Calculated properties

Al2PbO4 (space group P6322); B1WC; calculated E_g^dir 4.547 eV
CH5NO2 (space group Pc), at 1 GPa; rVV10; cell volume per atom 8.3 Å3/atom
ZnPtLa (space group P63/mmc); HSE06; calculated band-gap energy 0.00 eV
CdSiN2 (space group I-42d); PET-MAD-S 1.6+D3(BJ) (machine-learned potential); cell volume per atom 11.6 Å3/atom
ZrSiC2 (space group P63mc); r²SCAN; C13 120.7 GPa; C33 267.9 GPa; C44 22.92 GPa; Poisson's ratio from the Hill-averaged bulk and shear moduli 0.361; longitudinal sound velocity v_l (polycrystalline) 7.233 km/s; S-wave velocity of the polycrystalline material 3.370 km/s
AlHg2CuTe4 (space group I-42m); LDA; elastic Debye temperature θ_D 178.5 K
W2LaGe2C (space group P4/mmm); r²SCAN; average DOS within approximately ±0.4 eV of the Fermi level 0.411 states/eV per atom; maximum zone-centre phonon frequency ω_max of the modelled cell 724.9 cm⁻¹
Ni3N (space group P6322), +2.4% biaxial strain in the (10-10) plane; r²SCAN (remark: without LO-TO splitting); highest-frequency Γ mode without LO–TO splitting 622 cm⁻¹
Ga3V2Ti (space group Cmmm), -1.2% uniaxial strain along [010]; r²SCAN; cell volume per atom 14.2 Å3/atom
Al2PtNi (space group P4/mmm), +0.8% uniaxial strain along [001]; LDA; average DOS within approximately ±0.2 eV of the Fermi level 0.425 states/eV per atom; average Fermi velocity 6.465 10⁵ m/s
ordered Ga0.75Al0.25N (space group I-42m), +1.2% biaxial strain in the (001) plane; PBEsol; lowest optical phonon frequency at Γ (imaginary shown as negative) 204.3 cm⁻¹; orientation-averaged phonon thermal conductivity at 300 K 102.1 W/(m·K); basal-plane (⊥ c) lattice thermal conductivity at T = 300 K 103.9 W/(m·K); lattice thermal conductivity in the c direction at 300 K 98.45 W/(m·K); orientation-averaged phonon thermal conductivity at 300 K for isotopically pure material 110.4 W/(m·K)
Sn4S3Se3Te2 (space group P3m1); v2-sregTM; average DOS within approximately ±0.4 eV of the Fermi level 0.249 states/eV per atom
ordered GaAs0.4Sb0.6 (space group R3m); HISS (remark: doubtful); calculated band-gap energy 0.33 eV
YGaAl3N5 (space group Imm2); TASK; effective mass of electrons 0.55 m_0
Ca2NI (space group P63/mmc), +1% biaxial strain in the (10-10) plane; PBEsol; cell volume per atom 22.3 Å3/atom
In2Ag6CaSr3 (space group Pm); r²SCAN; cell volume per atom 26.0 Å3/atom
BeAgVO4 (space group I-4); r²SCAN-L (remark: doubtful); m_h* (harmonic average over directions) 2.609 m_0
Sn4CoMnCr6 (space group I4mm); PBEsol+SOC (remark: doubtful); magnetization M 0.01 Bohr magnetons per atom
In3P2N (space group I-4m2); HSE06; calculated E_g^dir 0.338 eV
PbTa2O6 (space group P4/mmm), +1.5% uniaxial strain along [001]; r²SCAN; cell volume per atom 14.0 Å3/atom
TiBaLi2O4 (space group I-42m), +1.5% uniaxial strain along [001], other dimensions held; r²SCAN; lowest optical phonon frequency at Γ (imaginary shown as negative) 138.4 cm⁻¹; ⟨ε_∞⟩ 3.466; n_avg (long-wavelength limit, mean over directions) 1.862; birefringence (n_e − n_o) 0.028
WP2 (space group Cmc21), +1% biaxial strain in the (100) plane; PBEsol (remark: without LO-TO splitting); highest-frequency Γ mode without LO–TO splitting 522 cm⁻¹ [experimental value: unstrained WP2 (Cmc21): highest zone-centre phonon = 550 cm⁻¹ (single crystal, Raman scattering)]
LaIr2Ga2 (space group I4/mmm); PBEsol; average DOS within approximately ±0.2 eV of the Fermi level 0.460 states/eV per atom; G_Hill 57.33 GPa; Hill-averaged Young's modulus 150.6 GPa; C11 202.7 GPa; C12 106.5 GPa; C13 100.1 GPa
Pt2Ir2Ca4C3N (space group Fmmm), on the lattice of Sr4Ir2Pt2C3N; r²SCAN; average DOS within approximately ±0.4 eV of the Fermi level 0.338 states/eV per atom
Pd5AgSi (space group P4/mmm); HSE06; average DOS within approximately ±0.2 eV of the Fermi level 0.268 states/eV per atom; G_Hill 46.78 GPa; Hill-averaged Young's modulus 127.5 GPa; C11 203.5 GPa; C12 139.7 GPa; C13 123.5 GPa
hexagonal LiO, +1% biaxial strain in the (11-20) plane; BEEF-vdW; strain energy 0.577 meV per atom; mean biaxial stress (tension positive) 1.612 GPa
AlBAs2 (space group R3m), +2% biaxial strain in the (0001) plane; PBEsol; out-of-plane strain ε_⊥ for the (0001) orientation -0.771 %
NiCoRh8 (space group P2/m); AM05 (remark: doubtful: it includes the strain energy of another functional's geometry); heat of formation 0.04 eV atom⁻¹
BaC2 (space group C2/m); optB88-vdW; cell volume per atom 23.2 Å3/atom
Sn2LaKO6 (space group C2/m); r²SCAN; effective mass of electrons 0.47 m_0
tetragonal CdP2; r²SCAN+D3(BJ); heat of formation -0.18 eV atom⁻¹
c-BN, +2% uniaxial strain along [001], other dimensions held; PBEsol; lowest optical phonon frequency at Γ (imaginary shown as negative) 1014 cm⁻¹; ⟨ε_∞⟩ 4.654; n_avg (long-wavelength limit, mean over directions) 2.157; birefringence (n_e − n_o) 0.022 [experimental value: unstrained BN (cubic (zincblende), F-43m): refractive index = 2.117 (at 589 nm, 300 K); unstrained BN (cubic, F-43m): electronic permittivity = 4.5 (300 K); unstrained BN (hexagonal layered (hBN), P63/mmc): size of the birefringence = 0.9 (single crystal, at 250 nm, optically negative, imaging spectroscopic ellipsometry)]